BEEF-vdW, with its ensemble's spread gives B-type Sm$_2$O$_3$ a formation energy per atom of -3.44 eV per atom. Measurements on it find a formation enthalpy of -1822.6 kJ/mol (monoclinic, 298 K).

DFT (PBEsol) predicts that CuAl$_2$O$_4$ spinel has a volume per atom of 9.4 Å³/atom. In experiments on it, the volume is 9.33 Å³/atom (diffraction).

r²SCANh gives alpha-NiS a spin magnetic moment of Ni of 1.41 μ_B. In the lab, it shows an ordered moment of 1.7 μB (NiAs type, for Ni, low-temperature phase, approximate).

HSE06+D3 gives K2Mn(SO4)2·2H2O in P-1 (remark: D3 may have made this false) a formation energy per atom of -1.67 eV per atom. As measured, K2Mn(SO4)2(H2O)2 (phase not stated) has a formation enthalpy of -743.7 kcal/mol (298 K).

G0W0@r²SCAN, plus r²SCAN's shift by spin-orbit coupling gives Cs$_4$Ge(P$_2$Se$_6$)$_2$ in No. 29 (geometry optimized at the r²SCAN+rVV10 level) a calculated minimum vertical gap between the valence and conduction bands of 2.69 eV.

rev-vdW-DF2 predicts that AlB2-type CrB$_2$ in No. 191 has a formation energy per atom of -0.35 eV per atom. When it is measured, the formation enthalpy is -130 kJ/mol (298 K).

PBE+D3 predicts that chalcopyrite CuAlS$_2$ has an orientation-averaged shear modulus G of 35.2 GPa, an isotropic Young's modulus of 93.3 GPa, a ν$_{iso}$ of 0.326, a C11 of 117 GPa, a C12 of 72.6 GPa and a C13 of 75.8 GPa.

PBE0 gives EuF2 in Fm-3m a cell parameter a of 5.856 Å. When it is measured, a = 5.836 Å (fluorite).

rev-vdW-DF2 gives Na$_2$Zn$_3$(SeO$_3$)$_4$ in No. 15 a cell parameter a of 12.172 Å, a cell parameter along the b axis of 6.691 Å, a c lattice constant of 14.764 Å and a β of 90.53 deg.

PBE0 predicts that orthorhombic PdS$_2$ has a formation energy per atom of -0.41 eV per atom. In the lab, it shows a formation enthalpy of -81 kJ/mol (298 K, thermochemical tables).

rVV10 gives HgCr$_2$S$_4$ in No. 227 a calculated band-gap energy of 0.00 eV. Measurements on HgCr2S4 (Fd-3m) find an optical gap of 1.4 eV (optical absorption edge).

r²SCAN+U gives SrFe12O19 in P63/mmc a total magnetic moment per atom of 0.62 μB/atom. As measured, SrFe12O19 (P63/mmc) has a saturation moment per atom of 0.631 μB (M-type hexagonal ferrite, per formula unit, at 0 K).

r²SCAN, Reuss's bound at 300 K predicts that body-centered cubic V has a compression modulus of 187 GPa. As measured, it has a bulk modulus of 158.9 GPa (X-ray diffraction in a diamond anvil cell).

DFT (PBE) gives RbOs$_2$O$_6$ in No. 227 a cell parameter a of 10.207 Å. When it is measured, a = 10.108 Å (2 K, diffraction).

r²SCANh predicts that tetragonal CeC$_2$ in No. 139 has a volume per atom of 16.2 Å³/atom. Measurements on it find a volume of 16.21 Å³/atom (diffraction).

MS2 gives cubic Sc$_2$O$_3$ in No. 206 a calculated minimum vertical gap between the valence and conduction bands of 4.35 eV. In the lab, Sc2O3 (Ia-3) shows a band gap of 6.3 eV (bixbyite).

vdW-DF-cx predicts that L21 Co$_2$FeSi has a spin magnetic moment of Co of 1.33 μ_B and a spin magnetic moment of Fe of 2.73 μ_B. Experiment gives Co2FeSi (Fm-3m) an ordered moment of 1.2 μB (L2_1 full Heusler, for Co, 300 K, XMCD at L2) and an ordered moment of 2.6 μB (L2_1 full Heusler, for Fe, 300 K, XMCD at L2).

r²SCAN+rVV10 gives Yb$_2$Ni$_{12}$P$_7$ in No. 174 a formation energy per atom of -0.80 eV per atom.

optB88-vdW predicts that Co$_2$MnGe in No. 225 has a spin magnetic moment of Co of 1.02 μ_B and a spin magnetic moment of Mn of 2.98 μ_B. Experiment gives it an ordered moment of 0.93 μB (for Co, XMCD) and an ordered moment of 3.25 μB (for Mn, XMCD).

PBE0 gives MnP-type NiSi in No. 62 a formation energy per atom of -0.52 eV per atom. As measured, NiSi (Pnma) has a formation enthalpy of -89.6 kJ/mol (298 K).

hybrid DFT (HSE06) gives BaAg$_2$SnS$_4$ in No. 23 a cell parameter a of 6.851 Å, a cell parameter along the b axis of 7.286 Å and a c lattice constant of 8.222 Å. In experiments on it, a = 6.885, b = 7.122, c = 8.136 Å (single crystal, single-crystal X-ray diffraction, on the paper's own axes).

revTPSS predicts that C14 TiCr$_2$ in No. 194 has a volume per atom of 13.1 Å³/atom. In experiments on it, the volume is 14.05 Å³/atom (diffraction).

r²SCAN+rVV10 predicts that defect chalcopyrite ZnGa$_2$S$_4$ has a cell parameter a of 5.276 Å and a c lattice constant of 10.345 Å. As measured, ZnGa2S4 (I-4) has a = 5.274, c = 10.44 Å (thiogallate).

DFT (r2SCAN) gives CsGdCdSe3 in Cmcm a spin magnetic moment of Gd of 6.99 μ_B.